Computed values

[DFT (r2SCAN)] In6P5Sb (C222, orthorhombic), in the unit cell of In6P5As: mean NN distance = 2.553 Å, average nearest-neighbor distance at the 4-coordinate Sb site = 2.730 Å
[DFT (r2SCAN)] Hf6N2O (P-31m), at 5 GPa: lowest zone-center optical phonon frequency (negative if imaginary) = 103.7 cm⁻¹
[r2SCANh] MgZn2In2O6 (R3m, rhombohedral), in the unit cell of CdZn2In2O6: calculated direct gap Eg,dir = 1.943 eV
[DFT-PBEsol] ScPdNi4 (F-43m, cubic): density of states within about 0.2 eV of the Fermi energy = 1.147 states/eV per atom, isotropic shear modulus μ (Hill approximation) = 89.30 GPa, Hill-averaged Young's modulus = 231.4 GPa, second-order elastic constant C11 = 297.4 GPa, second-order elastic constant C12 = 134.8 GPa, second-order elastic constant C44 = 95.03 GPa
[MACE-MPA-0 (machine-learned potential)] Pd3Cu2 (R-3m), at 8 GPa: lowest zone-center optical phonon frequency (negative if imaginary) = 62.78 cm⁻¹
[DFT-PBEsol] Zr2TiN3 (Immm, orthorhombic): average volume per atom = 11.0 A^3/atom
[DFT (r2SCAN)] Au4Pb4Bi3Sb (P-43m, cubic): average volume per atom = 28.3 A^3/atom
[r2SCAN+D3(BJ)] tetragonal AgInS2, applied [100]–[001] shear of +4.5%: E_strain = 3.005 meV per atom, shear stress = 0.898 GPa
[PET-OMAD-S (machine-learned potential)] PdGe (P2_13, cubic), at 10 gigapascals (remark: without LO-TO splitting): maximum zone-center phonon frequency (no LO-TO splitting) = 225 cm⁻¹
[hybrid DFT (HSE06)] MgZn2S3 (Immm, orthorhombic): calculated direct gap Eg,dir = 1.592 eV
[SG4] ordered Rb0.5Na0.5MgSb (P4mm, tetragonal): lowest zone-center optical phonon frequency (negative if imaginary) = 66.27 cm⁻¹
[DFT-PBEsol] K2CaPbBr6 (R3): ΘD (elastic) = 134.0 K
[PET-OMAD-S (machine-learned potential)] ZrScSb (P4/nmm, tetragonal): average volume per atom = 21.8 A^3/atom
[PET-OMAD-S (machine-learned potential)] YCu3As2 (P-3m1, trigonal), in the unit cell of YCu3P2: lowest zone-center optical phonon frequency (negative if imaginary) = 110.9 cm⁻¹
[SCAN] Sr2Au3Ga (Pmm2, orthorhombic): density of states within about 0.4 eV of the Fermi energy = 0.496 states/eV per atom
[PET-OMAD-S (machine-learned potential)] SrCa2Zn (P4mm, tetragonal): formation enthalpy = -0.09 eV/atom
[LAK] CdAgZn (P-6m2, hexagonal): average volume per atom = 19.3 A^3/atom
[PET-OMAD-S (machine-learned potential)] ZnSnSb2 (I-42d, tetragonal) (remark: without LO-TO splitting): maximum zone-center phonon frequency (no LO-TO splitting) = 203 cm⁻¹
[hybrid DFT (HSE06)] HgInAlTe4 (I-4, tetragonal): calculated band gap Eg = 1.51 eV
[EAM (force field)] Ta2Pd (I4/mcm, tetragonal): bulk elastic modulus = 224 GPa
[DFT-PBEsol] Mg2HgZnTe4 (P-4m2): ΘD (elastic) = 170.8 K
[hybrid DFT (HSE06)] Sr2Fe2OS2H2 (I4/mmm, tetragonal): average volume per atom = 16.2 A^3/atom
[hybrid DFT (HSE06)] Hf2CGe (R3m, rhombohedral): calculated band gap Eg = 0.00 eV
[BLYP] LuRhF6 (R-3): average volume per atom = 15.5 A^3/atom
[DFT-PBEsol] WPt2Ni (I-4m2): density of states within about 0.2 eV of the Fermi energy = 0.661 states/eV per atom, mean Fermi speed = 3.949 10⁵ m/s, isotropic shear modulus μ (Hill approximation) = 115.8 GPa, Hill-averaged Young's modulus = 308.0 GPa, second-order elastic constant C11 = 402.8 GPa, second-order elastic constant C12 = 273.4 GPa
[PBEsol+D3] HgZn4Se3Te2 (R3m) (remark: doubtful: it includes the strain energy of another functional's geometry): formation enthalpy = -0.31 eV/atom
[rVV10] PtCuAl2 (I4/mmm, tetragonal): lowest zone-center optical phonon frequency (negative if imaginary) = 91.73 cm⁻¹
[DFT (r2SCAN)] SrCa4Mg (P4/mmm): formation enthalpy = -0.01 eV/atom
[hybrid DFT (HSE06)] W2Si (I4/mcm, tetragonal): lowest zone-center optical phonon frequency (negative if imaginary) = 104.3 cm⁻¹
[MACE-MPA-0 (machine-learned potential)] BaCdSe2 (P63/mmc): isotropic shear modulus μ (Hill approximation) = 9.67 GPa, Hill-averaged Young's modulus = 27.01 GPa, second-order elastic constant C11 = 55.73 GPa, second-order elastic constant C12 = 46.65 GPa, second-order elastic constant C13 = 28.84 GPa, second-order elastic constant C33 = 73.34 GPa
[hybrid DFT (HSE06)] Sr2In2O5 (I-42m, tetragonal): calculated direct gap Eg,dir = 3.197 eV, hole effective mass mh* harmonically averaged over directions = 1.727 m_e
[HISS] BaTiS3 (P4mm, tetragonal): calculated direct gap Eg,dir = 1.632 eV [measured: BaTiS3 (hexagonal room-temperature phase, P63cm): band gap = 0.3 eV (300 K, scanning tunnelling spectroscopy)]